DFT results

Crystal & Symmetry & System & Theory & Remark & Volume per atom [Å^3/atom] & experimental value \\
\hline
La$_{2}$Au$_{4}$GaSb & #166 & -1.2% (10$\bar{1}$0) biaxial strain & GGA-PBEsol & - & 22.1 & - \\
cubic perovskite CsHgF3 & Pm-3m & - & GGA-PBEsol & - & 19.2 & volume = 19.09 Å³/atom (diffraction) \\
RuCo$_{2}$Ni$_{2}$Si$_{10}$ & #107 & - & GFN1-xTB (tight binding) & doubtful: it relaxed to a cell whose proportions differ from the given one's by over 8% & 14.8 & - \\
YZn$_{3}$PAs$_{2}$ & #187 & +2.25% (11$\bar{2}$0) biaxial strain & PET-OMAD-S (machine-learned potential) & - & 26.0 & - \\
AgB$_{3}$P$_{3}$ & #6 & - & PET-OMAD-S (machine-learned potential) & - & 16.5 & - \\
Sr$_{2}$ZrPbO$_{6}$ & #38 & - & MACE-MPA-0 (machine-learned potential) & - & 15.4 & - \\
KLaZrBiO$_{6}$ & #216 & - & MACE-MPA-0 (machine-learned potential) & - & 15.5 & - \\
Zr$_{2}$PtAg & #123 & - & EAM (force field) & doubtful: it relaxed to a cell whose proportions differ from the given one's by over 8% & 20.1 & - \\
TiMo$_{3}$S$_{4}$Se$_{4}$ & #25 & +3% (010) biaxial strain & GFN1-xTB (tight binding) & doubtful: it relaxed to a cell whose proportions differ from the given one's by over 8% & 19.7 & - \\
Hf2ZrWC4 & C2/m & - & GGA-PBEsol & - & 11.7 & - \\
ordered Sr$_{0.5}$Ca$_{0.5}$TiO$_{3}$ & #225 & - & PW91 & - & 11.9 & - \\
Pb$_{2}$TiSnO$_{6}$ & #25 & -1.5% (001) biaxial strain & GGA-PBEsol & - & 13.1 & - \\
ordered Cd$_{0.8}$Mg$_{0.2}$S$_{0.6}$Te$_{0.4}$ & #107 & - & MACE-MPA-0 (machine-learned potential) & - & 24.5 & - \\
CdZnV2O7 & C2 & - & PET-OMat-S (machine-learned potential) & - & 13.8 & - \\
ordered Hf$_{0.5}$Zr$_{0.5}$WO$_{4}$ & #21 & - & SevenNet-l3i5 (machine-learned potential) & doubtful: it relaxed to a cell whose proportions differ from the given one's by over 8% & 14.3 & - \\
LaOs$_{3}$Si$_{2}$ & #191 & - & PET-OMat-S (machine-learned potential) & - & 17.1 & - \\
SrCaGaTaO$_{6}$ & #82 & +1.2% (001) biaxial strain & r2SCAN meta-GGA & - & 12.1 & - \\
WVC2 & Pmm2 & -1.5% biaxial strain in the (100) plane & r2SCAN meta-GGA & - & 9.6 & - \\
AuZn$_{3}$ & #221 & - & GGA-PBEsol & - & 14.3 & AuZn3 (Pm-3n): volume = 15.43 Å³/atom (diffraction) \\
AgCuF2 & P4/mmm & - & optB88-vdW & - & 14.0 & - \\
BeCo$_{2}$O$_{3}$ & #44 & -2% (001) biaxial strain & GGA-PBE & - & 9.6 & - \\
ordered Hf$_{0.25}$Zr$_{0.75}$O$_{2}$ & #121 & -2.4% (001) biaxial strain & SevenNet-0 (machine-learned potential) & - & 11.2 & - \\
α-elemental tin & #227 & - & GGA-PBE & - & 36.5 & volume = 34.19 Å³/atom (diffraction) \\
PtPd$_{5}$Ge$_{2}$Si & #6 & uniaxially strained by -1% along [100] & PET-OMat-S (machine-learned potential) & - & 15.2 & - \\